Computed values

With G₀W₀@r2SCAN, we obtain for Zn$_2$As$_2$O$_7$ in C2/c, No. 15 a lowest direct QP gap from one-shot GW starting from r2SCAN of 5.09 eV and a ΔE$_g$ (direct minus fundamental, G0W0 from r²SCAN) of 0.00 eV.
With r2SCAN+rVV10, we obtain for Ba$_2$HfSnS$_6$ in P2$_1$/c, No. 14 a cell volume per atom of 24 Å³/atom.
Calculations on LaIrPO in P4/nmm with r²SCAN yield a cell volume per atom of 17 Å³/atom.
With r²SCAN, we obtain for a (001) slab of Ba$_9$Sn$_4$O$_{17}$ in I$\bar{4}$, No. 82 (remark: may be polar) a γ$_{surf}$ of 1.0 J m⁻².
Calculations on LaNiNH$_2$ in P4/mmm, No. 123 with r²SCAN yield a largest atom-resolved magnetic moment of 0.87 Bohr magnetons, a saturation magnetization of 0.00 T, a modulus of the electron spin polarization P(E$_F$) of 0.00 % and a FM stabilisation energy against the most favourable competing order of -75 meV per magnetic atom.
With r²SCAN, we obtain for Y$_2$Pd$_3$H$_9$ in P6/mmm, No. 191 an incompressibility of 59 GPa.
With r2SCAN+rVV10, we obtain for CaPtO$_3$ in Cmcm, No. 63 a cell volume per atom of 11 Å³/atom. In the lab, CaPtO3 (Cmcm) shows a volume of 11.40 Å³/atom (diffraction).
With r²SCAN, we obtain for Na3LiNiSn4O12 in P2/m a calculated density of 4.90 g cm⁻³, an energy relative to competing phases of 124 meV atom⁻¹ and a cohesive energy of 4.37 eV atom⁻¹.
With r²SCAN, we obtain for a (10$\bar{1}$0) slab of Ti$_2$CoAl$_3$ in P6$_3$/mmc, No. 194 a work function φ of 4.0 eV.
Calculations on Li$_3$AlO$_3$ in C222$_1$, No. 20 with G₀W₀@r2SCAN yield a calculated E$_g$^dir (G0W0+SOC) of 8.42 eV and a calculated G₀W₀+SOC gap difference E$_g$(direct) − E$_g$(fundamental) of 0.12 eV.
Calculations on Y$_4$NiV$_3$O$_{16}$ in C222, No. 21 with r2SCAN+U yield a largest atom-resolved magnetic moment of 0.62 Bohr magnetons, a saturation magnetization of 0.00 T and a FM stabilisation energy against the most favourable competing order of -2 meV per magnetic atom.
Calculations on a (001) slab of Ba$_3$Y$_2$O$_5$F$_2$ in I4/mmm, No. 139 with r²SCAN yield a γ$_{surf}$ of 0.4 J m⁻².
With r²SCAN, we obtain for Sc4Hf3ZrFe16 in Cmm2 a mean E$_{vac}$ for a set of vacancies of 3.20 eV.
Calculations on ZnTa$_3$S$_6$ in P6$_3$22, No. 182 with r²SCAN yield a calculated bandgap of 0.0 eV.
With r²SCAN, we obtain for neutral Vac$_{Sr}$ in SrAg$_2$V$_4$O$_{12}$ in P4/nbm, No. 125 (Sr-rich) a formation energy E$_f$ of 10.3 eV.
With r2SCAN+rVV10, against HSE06's band edges, we obtain for interstitial H in CuHgZnAlTe4 in Pc an energy separation between the deepest defect level and the nearest band edge of 0.66 eV, a donor ionization energy of 0.89 eV, an acceptor level above the VBM of 0.66 eV and a formation energy of interstitial H⁺ with the Fermi level at the valence band maximum of 1.18 eV.